Simulation summary

| formula | space group | case | functional | result | measured |
|---|---|---|---|---|---|
| ZrFe2Si2 | I4/mmm | double counting: fixed, bands: r2scan, kelvin: 600 | r2SCAN+DMFT at 600 K with a fixed double counting | share of the density of states projected onto magnetic ions at the poorer gap edge in dynamical mean-field theory (0 if there is no gap or a wide band sets it) 0.00 % | - |
| Cu5RuO4 | C2/c | - | r2SCAN meta-GGA | calculated energy gap 0.00 eV | - |
| Na4Sn2OsVO12 | P-1 | - | HSE06 hybrid DFT | calculated Eg (direct) 1.25 eV | - |
| CuAu-type NaBi | - | - | r2SCAN+rVV10 | formation energy per atom -0.39 eV atom⁻¹ | formation enthalpy -63.5 kJ/mol (powder) |
| Sc2Hf2Mn6NiAl | P-3m1 | - | r2SCAN meta-GGA | mean atomic volume 16.0 A^3/atom | - |
| YZr2NbO8 | Fmm2 | - | r2SCAN meta-GGA | calculated Eg (direct) 4.12 eV | - |
| Mg5Si | P-62m | - | r2SCAN meta-GGA | volumetric mass density 2.00 g/cm3; energy relative to competing phases 186 meV atom⁻¹; energy of cohesion 2.12 eV atom⁻¹; electronic density of states at the Fermi level N(EF) 0.30 per eV per atom | - |
| Ni3PdO4 | Cmmm | - | r2SCAN meta-GGA | formation energy per atom -0.87 eV atom⁻¹ | - |
| Zr2SnSe5 | P3m1 | - | r2SCAN+rVV10 | formation energy per atom -1.27 eV atom⁻¹ | - |
| W3Ni | P-1 | - | r2SCAN meta-GGA | volumetric mass density 17.42 g/cm3; energy relative to competing phases 52 meV atom⁻¹; energy of cohesion 7.11 eV atom⁻¹; electronic density of states at the Fermi level N(EF) 0.47 per eV per atom | - |
| FeBeSi | I4mm | - | r2SCAN meta-GGA | mean atomic volume 9.5 A^3/atom | - |
| Mg13Rh(CN2)14 | P-3m1 | j: 0.1, double counting: fixed, bands: pbesol, kelvin: 600 | PBEsol+DMFT at 600 K with J = 0.1 eV and a fixed double counting | share of the density of states projected onto magnetic ions at the poorer gap edge in dynamical mean-field theory (0 if there is no gap or a wide band sets it) 0.00 % | - |
| Ta2O5(CO2) | I4/mcm | - | r2SCAN+rVV10 | mean atomic volume 14.0 A^3/atom | - |
| Mn2Co | I4/mmm | - | r2SCAN meta-GGA | modulus of rigidity 92 GPa; Young's modulus 221 GPa | - |
| L21 Co2FeAl | - | - | r2SCAN meta-GGA | volumetric mass density 7.36 g/cm3; energy relative to competing phases -8 meV atom⁻¹; energy of cohesion 4.82 eV atom⁻¹; electronic density of states at the Fermi level N(EF) 0.23 per eV per atom | - |
| NiFeHTeO6 | P1 | - | r2SCAN+U | largest atom-resolved magnetic moment 3.95 μB; volume magnetization μ0M 0.35 T; energetic preference for ferromagnetism over the lowest-lying alternative ordering -37 meV per magnetic atom | - |
| La(ClO2)(SO4) | P21/c | no spin | r2SCAN+rVV10 | mean atomic volume 13.9 A^3/atom | - |
| BiS2 | Cmc2_1 | - | r2SCAN+rVV10 | modulus of rigidity 22 GPa; Young's modulus 56 GPa | - |
| Mn2AlGe | I4/mmm | double counting: fixed, kelvin: 600 | r2SCAN+DMFT at 600 K with a fixed double counting | share of the density of states projected onto magnetic ions at the poorer gap edge in dynamical mean-field theory (0 if there is no gap or a wide band sets it) 0.00 % | - |
| NiAlGe2 | Cmmm | - | r2SCAN meta-GGA | mean atomic volume 17.5 A^3/atom | - |
| GaMoTe2 | C2/m | - | r2SCAN+rVV10 | volumetric mass density 5.36 g/cm3; energy relative to competing phases 68 meV atom⁻¹; energy of cohesion 3.79 eV atom⁻¹ | - |
| Sn3Se5 | C2/m | - | r2SCAN+rVV10 | mean atomic volume 26.8 A^3/atom | - |
| FeMoF6 | P2/m | - | r2SCAN+U | incompressibility 34 GPa | - |
| FeOBr | Pmmn | - | r2SCAN+U+rVV10 | net spin moment 0.00 μB per atom | - |